Simulation summary

Formula	Space group	System	measured	Functional	Remark	Result
Hf3TiC2S2	No. 164	-	-	DFT (LDA)	doubtful: it includes the strain energy of another functional's geometry	energy of formation -1.55 eV/atom
Pt2MoS6	C2/m	-	-	rVV10	-	density 6.128 g/cm³; mean distance to the nearest neighbour 2.436 Å; lattice constant a 11.39 Å; lattice constant b 3.515 Å; lattice constant c 10.06 Å; β of the conventional cell 114.1 °
Au5In	No. 10	-	-	PET-OMat-S (machine-learned potential)	doubtful	shear modulus (Hill average) 11.82 GPa; Young's modulus (Hill average) 34.30 GPa; energy relative to the R32 structure 5.02 meV/atom; Poisson's ratio (Hill average) 0.451; longitudinal speed of sound in a polycrystal 2.829 km/s; transverse speed of sound in a polycrystal 0.850 km/s
YCu4Al2	No. 139	-2.4% biaxial strain parallel to (001)	-	DFT-r2SCAN	-	lattice constant a 6.201 Å; lattice constant c 5.164 Å; density 6.640 g/cm³; mean distance to the nearest neighbour 2.478 Å; shortest distance from Cu to its first shell of neighbours 2.368 Å; longest distance from Cu to its first shell of neighbours 3.077 Å
Mo2VTe4	No. 2	-	-	PBEsol+DMFT	-	largest lasting moment of a d shell in the paramagnet 2.475 μB; largest instantaneous moment of a d shell 2.876 μB
Ge3Si13	No. 160	-	-	DFT-r2SCAN	-	density 2.945 g/cm³; mean distance to the nearest neighbour 2.361 Å; lattice constant a 3.874 Å; lattice constant c 75.88 Å; mean distance from the Ge site to its 4 nearest neighbours 2.387 Å
CoNi3Ge2	P3m1	-	-	PBEsol+DMFT	-	largest lasting moment of a d shell in the paramagnet 0.331 μB; largest instantaneous moment of a d shell 1.444 μB; mass enhancement of the quasiparticles 1.437
MgPd3	No. 59	pressure: 6 GPa	-	PET-OMat-S (machine-learned potential)	-	volume 15.0 Å³/atom
NaIn3P2Te2	No. 115	cell parameters taken from AgIn3P2Te2	-	DFT-HSE06	-	calculated band gap 1.68 eV
Zr4Co3NiSi4	No. 121	-	-	DFT-PBEsol	-	lattice constant a 5.757 Å; lattice constant c 11.51 Å; density 6.205 g/cm³; mean distance to the nearest neighbour 2.484 Å; shortest distance from Co to its first shell of neighbours 2.478 Å; longest distance from Co to its first shell of neighbours 2.495 Å
TiAlO3	No. 62	+4.5% biaxial strain parallel to (001)	-	DFT-HSE06	-	net moment 0.20 μB/atom
orthorhombic BaSi2	-	+1.2% biaxial strain parallel to (100)	unstrained BaSi2 (Pnma): band gap = 1.3 eV	r2SCANh	-	calculated band gap 1.47 eV
Ta2AgTe4	No. 156	-	-	r2SCAN+rVV10	-	energy of formation -0.27 eV/atom
Mn4Se2STe	No. 121	-	-	PET-OMat-S (machine-learned potential)	not the ground state	energy of formation -0.33 eV/atom
NaBiW2S8	No. 12	-	-	PET-MAD-S 1.6 (machine-learned potential)	without LO-TO splitting	top optical phonon 477 cm-1
high quartz (SiO2)	-	under uniaxial strain of +1.2% in the [0001] direction	unstrained SiO2 (P6222): volume = 13.23 Å³/atom (diffraction)	Vashishta (force field)	-	volume 13.4 Å³/atom